Computed values

According to r2SCAN, Ag4Al3GaTe8 (Cm) (-3% uniaxial strain along [001]) has an average volume per atom of 31 Å³ per atom.
At the LDA level, thortveitite (Sc<sub>2</sub>Si<sub>2</sub>O<sub>7</sub>) shows an average volume per atom of 11 Å³ per atom. As measured, it has a volume of 11.47 Å³/atom (diffraction).
At the GFN1-xTB (tight binding) level, Ga4BPAs4 (Imm2) (+1% biaxial strain in the (100) plane) shows an average volume per atom of 22 Å³ per atom.
According to SCAN, cubic Mg<sub>2</sub>Ta<sub>2</sub>O<sub>7</sub> (No. 227) has an average volume per atom of 12 Å³ per atom.
According to AM05, cubic ZnTiF<sub>6</sub> (No. 225) (under 8 GPa) has an average volume per atom of 14 Å³ per atom.
According to r2SCAN, TaCu5 (Cmmm) has an average volume per atom of 13 Å³ per atom.
According to PET-MAD-S 1.6 (machine-learned potential), rhombohedral Zr<sub>2</sub>Se<sub>3</sub> (No. 148) has an average volume per atom of 24 Å³ per atom.
At the HSE06 level, tetragonal Ca<sub>7</sub>Bi<sub>3</sub>O<sub>2</sub> (No. 139) shows an average volume per atom of 25 Å³ per atom.